DFT results

B11 TiCu, (110) plane strained biaxially by +1.5%
functional: DFT-r2SCAN
atomic volume: 14.4 A^3/atom
measured: unstrained TiCu (P4/nmm): volume 14.22 Å³/atom (diffraction)

Mg₄Nb₂O₉ (magnesium niobium oxide) (P6₃/m)
functional: r2SCAN+D3(BJ)
atomic volume: 10.9 A^3/atom
measured: Mg4Nb2O9 (P-3c1): volume 10.79 Å³/atom (diffraction)

In₃B₂As₅ (R3m)
functional: DFT-r2SCAN
atomic volume: 22.4 A^3/atom

intermetallic LaPd₂Sn₂ (C2/m)
functional: GAM
remark: doubtful: it relaxed to a cell whose proportions differ from the given one's by over 8%
atomic volume: 24.3 A^3/atom

Sc₃Se₂SF₃ (R32)
functional: DFT-PBEsol
atomic volume: 14.9 A^3/atom

Zr₃S₂Se₄ (R3), -1% [0001] uniaxial strain
functional: PET-OMat-S+D3(BJ) (machine-learned potential)
atomic volume: 23.4 A^3/atom

ordered Hf₀.₅Ti₀.₅Te₂ (P2/m), at a pressure of 4.5 GPa
functional: rVV10
atomic volume: 26.7 A^3/atom

MoVS₃Te (P3m1)
functional: rVV10
atomic volume: 20.1 A^3/atom

Sr3SSe2 (P-3m1), -0.5% uniaxial strain along [1-100]
functional: DFT-PBEsol
atomic volume: 28.6 A^3/atom

Mg₃HfZrTiN₆ (C2)
functional: optPBE-vdW
atomic volume: 11.0 A^3/atom

AlTaO₄ (aluminum tantalum oxide) (I4₁/a)
functional: DFT-r2SCAN
atomic volume: 9.6 A^3/atom
measured: AlTaO4 (C2/m): volume 11.73 Å³/atom (diffraction)

intermetallic Mo₅Pt (Cmmm)
functional: DFT-r2SCAN
atomic volume: 15.6 A^3/atom

ordered ZnS₀.₄Se₀.₄Te₀.₂ (R3m), (101̄0) plane strained biaxially by -1.5%
functional: SG4
atomic volume: 21.7 A^3/atom

BiSb (bismuth antimonide) (R3m)
functional: DFT-r2SCAN
atomic volume: 34.2 A^3/atom

ordered Al₀.₇₅Ga₀.₂₅P₀.₅Sb₀.₅ (Pm)
functional: DFT-PBEsol
atomic volume: 24.3 A^3/atom

Na₄AuIBrCl (P2/m), +0.8% [001] uniaxial strain
functional: MACE-MPA-0 (machine-learned potential)
atomic volume: 28.6 A^3/atom

ordered Mg₀.₆Zn₀.₄O (Immm), at a pressure of 6 GPa
functional: SCAN+rVV10
atomic volume: 9.1 A^3/atom

diamond (C), (110) plane strained biaxially by +1.5%
functional: GFN1-xTB (tight binding)
atomic volume: 5.7 A^3/atom
measured: unstrained C (Fd-3m): volume 5.67 Å³/atom (293 K, diffraction)

PbSO (P2₁2₁2)
functional: DFT-PBEsol
atomic volume: 20.7 A^3/atom

TaSbAs (P1)
functional: DFT-r2SCAN
atomic volume: 20.4 A^3/atom

HgTl₂PbBr₄ (mercury thallium lead bromide) (C2/m)
functional: PET-OMat-S (machine-learned potential)
atomic volume: 37.2 A^3/atom

Cu₄Si (copper silicide) (I4/m), +0.75% [001] uniaxial strain
functional: PET-MAD-S 1.6 (machine-learned potential)
atomic volume: 11.6 A^3/atom

orthorhombic LaGaO3 (Pnma), +1.5% biaxial strain in the (001) plane
functional: DFT-PBEsol
atomic volume: 11.9 A^3/atom
measured: unstrained LaGaO3 (Pnma): volume 11.78 Å³/atom (diffraction)

Sn₂HfGeN₄ (Cm), +2% [010] uniaxial strain
functional: DFT-r2SCAN
atomic volume: 15.6 A^3/atom